Simulation summary

Compound & Space group & System & Functional & Remark & Result & experiment \\
\hline
yttrium oxytelluride & No. 164 & - & DFT-PBEsol & - & bulk modulus 106 GPa & - \\
SrCu2O2 & I41/amd & -1% uniaxial strain along [001] & HSE03 & - & calculated band gap 3.03 eV & unstrained SrCu2O2 (tetragonal, I41/amd): optical gap = 3.3 eV (direct, approximate) \\
CaNi$_3$Al$_2$ & No. 191 & P = 8 GPa & SevenNet-l3i5 (machine-learned potential) & - & volume 14.2 Å³ per atom & - \\
LiVO3 & Cm & - & DFT-r2SCAN & - & formation energy -2.48 eV per atom & - \\
Cs2HgPbS4 & C2 & - & DFT-PBEsol & - & bulk modulus 22 GPa & - \\
rhombohedral potassium niobate & - & +0.8% (11$\bar{2}$0) biaxial strain & DFT-PBEsol & - & energy relative to the unstrained cell 1.076 meV/atom; mean in-plane stress, positive in tension 1.933 GPa & - \\
ZrHfNbN$_3$ & No. 156 & -2.25% (0001) biaxial strain & PET-OMat-S (machine-learned potential) & - & lowest optical phonon at the zone centre (negative if imaginary) 112.5 cm⁻¹ & - \\
Ti2ZrVGe2 & P-4m2 & -1.5% biaxial strain in the (001) plane & DFT-HSE06 & - & calculated band gap 0.00 eV & - \\
NbPSe & Immm & - & DFT-PBEsol & - & lattice constant a 3.429 Å; lattice constant b 4.806 Å; lattice constant c 12.40 Å; density 6.596 g/cm³; mean distance to the nearest neighbour 2.507 Å & a = 3.462, b = 4.821, c = 12.33 Å (diffraction, on the paper's own axes) \\
BeSe2 & C2/m & - & DFT-HSE06 & - & density of states within about 0.2 eV of the Fermi level 0.110 states/eV per atom & - \\
Ta$_3$Pb & No. 123 & - & HISS & without LO-TO splitting & highest zone-center phonon 196 cm⁻¹ & - \\
Ti3Ru2Ga & P4/mmm & - & MS-B86bl & - & density of states within about 0.2 eV of the Fermi level 0.619 states/eV per atom & - \\
M-type LuTaO4 & C2/c & -0.5% uniaxial strain along [001] & r²SCAN+rVV10 & - & energy relative to the unstrained cell 0.279 meV/atom; uniaxial stress, positive in tension -1.516 GPa & - \\
LuSnSbTe$_4$ & No. 160 & - & optPBE-vdW & - & formation energy -0.60 eV per atom & - \\
ZnHg3Se4 & I-42m & - & DFT-r2SCAN & - & formation energy -0.40 eV per atom & - \\
LuPdAs & No. 62 & - & DFT-PBEsol & - & transverse speed of sound in a polycrystal 2.375 km/s; elastic Debye temperature 302.2 K & - \\
ordered Cd$_{0.4}$Zn$_{0.6}$Te & No. 119 & - & DFT-PBEsol & - & volume 30.3 Å³ per atom & - \\
CaCu$_2$O$_4$ & No. 88 & constrained to the SrCu$_2$O$_4$ lattice & DFT-r2SCAN & - & mean distance to the nearest neighbour 1.947 Å; mean distance from the Ca site to its 8 nearest neighbours 2.542 Å & - \\
rutile-type zirconia & - & P = 4 GPa & SCAN & - & volume 12.6 Å³ per atom & ZrO2 (P21/c) at ambient pressure: volume = 11.74 Å³/atom (diffraction) \\
MgCdCuInSe$_4$ & No. 8 & - & DFT-PBEsol & - & shear modulus (Hill average) 17.27 GPa; Young's modulus (Hill average) 46.81 GPa; highest zone-centre vibration of the computed cell 302.4 cm⁻¹; energy of mixing from Mg2CuInSe4 and Cd2CuInSe4 in the Cm structure 0.136 meV/atom; Poisson's ratio (Hill average) 0.355; longitudinal speed of sound in a polycrystal 3.871 km/s & - \\
Ag2ZrCl6 & R-3 & +1% biaxial strain in the (0001) plane & PET-MAD-S 1.6+D3(BJ) (machine-learned potential) & without LO-TO splitting & highest zone-center phonon 320 cm⁻¹ & - \\
Na3Li2I5 & Imm2 & - & DFT-r2SCAN & - & lowest optical phonon at the zone centre (negative if imaginary) 19.36 cm⁻¹; mean electronic relative permittivity 3.089; long-wavelength refractive index (mean over directions) 1.758 & - \\
ordered Sr$_{0.5}$Ca$_{0.5}$HgSn & No. 156 & - & DFT-PBEsol & - & elastic constant C33 61.99 GPa; elastic constant C44 36.69 GPa; Poisson's ratio (Hill average) 0.247; longitudinal speed of sound in a polycrystal 3.288 km/s; transverse speed of sound in a polycrystal 1.906 km/s; elastic Debye temperature 210.6 K & - \\
Sc$_2$HfPt$_2$ & No. 164 & - & DFT-PBEsol & - & formation energy -0.94 eV per atom & - \\